DFT results

Calculations on ZrMo2N (No. 129) with r2SCAN yield a volume of 14.0 Å³/atom.
Calculations on MgZnO2 (P-4m2) (at 5 GPa) with r2SCAN yield a volume of 11.4 Å³/atom.
Calculations on D022 NbPd3 (I4/mmm) with r2SCAN yield a volume of 15.3 Å³/atom. Measurements on NbPd3 (I4/mmm) find a volume of 14.90 Å³/atom (diffraction).
With SCAN+rVV10, we obtain for TlOCl (Pmmn) a volume of 20.9 Å³/atom.
With HSE06, we obtain for CaGe (No. 63) a volume of 24.9 Å³/atom.
Calculations on TaRh2Ni (No. 123) with PBEsol yield a volume of 13.5 Å³/atom.
With r2SCAN+D3(BJ), we obtain for Mg5InZn (No. 123) a volume of 21.6 Å³/atom.
With MACE-MPA-0 (machine-learned potential), we obtain for BaO2 (No. 225) a volume of 20.0 Å³/atom. Experimentally, BaO2 (I4/mmm) has a volume of 16.52 Å³/atom (diffraction).
With HSE06, we obtain for AgCuTl2S4 (I-42m) (+1.2% biaxial strain in the (001) plane) a volume of 24.1 Å³/atom.
Calculations on YInOSe2 (No. 129) with r2SCAN yield a volume of 21.2 Å³/atom.
With LDA, we obtain for YHBrI (No. 186) (uniaxial strain ε = +2% along [0001]) a volume of 23.0 Å³/atom.
With r2SCAN+rVV10+SOC, we obtain for BeCdSn2Bi4 (No. 82) a volume of 34.1 Å³/atom.
With SevenNet-l3i5+D3(BJ) (machine-learned potential), we obtain for Te2SbAsI2 (No. 6) a volume of 33.6 Å³/atom.
With LDA, we obtain for TiIrSi (No. 62) a volume of 14.0 Å³/atom.
Calculations on RbAu (No. 225) with optPBE-vdW yield a volume of 43.9 Å³/atom. Experiment gives RbAu (Pm-3m) a volume of 34.64 Å³/atom (diffraction).
Calculations on K2AsBr5 (No. 5) with PBEsol yield a volume of 40.1 Å³/atom.
With HSE06, we obtain for InBiO4 (Cmmm) (-1.5% biaxial strain in the (001) plane) a volume of 13.0 Å³/atom.
With HISS, we obtain for ZrNi5 (No. 65) a volume of 11.9 Å³/atom.
With optB88-vdW, we obtain for SrRu2O6 (No. 162) a volume of 13.9 Å³/atom.
Calculations on Te (No. 221) (at 1.5 gigapascals) with PBEsol yield a volume of 30.6 Å³/atom. Experiment gives Te (P3121) at ambient pressure a volume of 33.99 Å³/atom (diffraction).
Calculations on MgTiCuIn (No. 99) with LAK yield a volume of 18.3 Å³/atom.
With PBEsol, we obtain for MnCoPtAu (No. 47) (remark: not the ground state) a volume of 13.9 Å³/atom.
Calculations on La2CuAuZn4Sn2 (No. 38) with HSE06 yield a volume of 21.7 Å³/atom.
With PBEsol, we obtain for LaRu2BGe2 (No. 123) a volume of 16.0 Å³/atom.